formula	space group	system	functional	remark	heat of formation [eV/atom]	observed
ZnZrN2	Ima2	-	PET-MAD-S 1.6 (machine-learned potential)	-	-0.71	-
trigonal SnReS2Se2	P3m1	-	LDA	doubtful: it includes the strain energy of another functional's geometry	-0.21	-
monoclinic ordered Sn0.5Si0.5O2	C2	-	r²SCAN	doubtful: it includes the strain energy of another functional's geometry	-2.23	-
monoclinic Sn3SiGe2O12	P2	-	r²SCAN	doubtful: it includes the strain energy of another functional's geometry	-1.80	-
monoclinic indium gallium antimonide InGa2Sb3	Cm	-	PET-MAD-S 1.6+D3(BJ) (machine-learned potential)	-	-0.18	-
B2 nickel monoaluminide	Pm-3m	-	GGA-PBE	-	-0.66	formation enthalpy = -118.5 kJ/mol, or -0.6141 eV/atom (β)
Zr2NbN3	Cmmm	-	TPSS	doubtful: it includes the strain energy of another functional's geometry	-1.59	-
orthorhombic CaTiAsI	Pmm2	-	PET-OMat-S (machine-learned potential)	doubtful: it relaxed to a cell whose proportions differ from the given one's by over 8%	-0.58	-
monoclinic GaAl2BSb4	Pm	-	GGA-PBE	-	0.08	-
rhombohedral HfSi3O8	R3m	-	LDA	-	-3.18	-
rhombohedral rhenium lead manganese oxide Re6Pb2MnO18	R-3m	-	PBE+U	-	-1.88	-
rhombohedral Ni2Ti2As3F3	R3	-	GGA-PBE	-	-1.20	-
rhombohedral tin zirconium telluride SnZrTe3	R3m	-	SevenNet-l3i5 (machine-learned potential)	-	-0.43	-
Sb2P2Se3Te3	Pm	-	PBE+D3(BJ)	-	0.00	-
WMoCo6	P-6m2	-	GGA-PBE	doubtful: it includes the strain energy of another functional's geometry	-0.03	-
hexagonal lithium silicide Li9Si4	P63/mmc	-	MACE-MPA-0 (machine-learned potential)	-	-0.25	-
orthorhombic ordered TlCl0.5I0.5	Amm2	-	LDA	-	-0.94	-
monoclinic iridium palladium silicide IrPd3Si4	Pm	-	GGA-PBE	-	-0.58	-
HfSiO4	P21/c	-	r²SCAN	-	-3.27	HfSiO4 (I41/amd): formation enthalpy = -2050 kJ/mol (powder, 298 K, drop solution calorimetry)
hexagonal Ti3Ni3SiGe2	P-62m	-	revPBE	-	-0.69	-
monoclinic VPtSe2Te2	Pm	-	LDA	doubtful: it includes the strain energy of another functional's geometry	-0.38	-
hexagonal intermetallic Ba3V3Tl2	P63/mmc	-	GGA-PBE	-	0.36	-
tetragonal potassium strontium iodide KSrI3	P4/mbm	-	r²SCAN	-	-1.95	-
cubic Cs2FBr	Fm-3m	-	GGA-PBEsol	-	-2.13	-
tetragonal SrGeN2	P4/nmm	-	PBE+D2	-	-0.56	-
monoclinic ordered ZnS0.25Se0.75	Cm	-	GGA-PBEsol	-	-0.69	-
orthorhombic ordered Sn0.25Ge0.25Si0.5O2	Immm	-	SevenNet-0 (machine-learned potential)	-	-2.06	-
tetragonal intermetallic TaNiAl2	I-4m2	-	MACE-MPA-0 (machine-learned potential)	-	-0.24	-
orthorhombic KGeVO4	Pna21	-	PBE+U	-	-2.25	-
ordered CdSe0.5S0.5	-	two-dimensional (2D) nanosheet	LDA	-	-0.37	-
tetragonal magnesium nitride MgN2	I4/mmm	-	PET-MAD-S 1.6 (machine-learned potential)	-	0.01	-
monoclinic palladium nickel silicide PdNiSi2	P21/m	-	r²SCAN	doubtful: it includes the strain energy of another functional's geometry	-0.47	-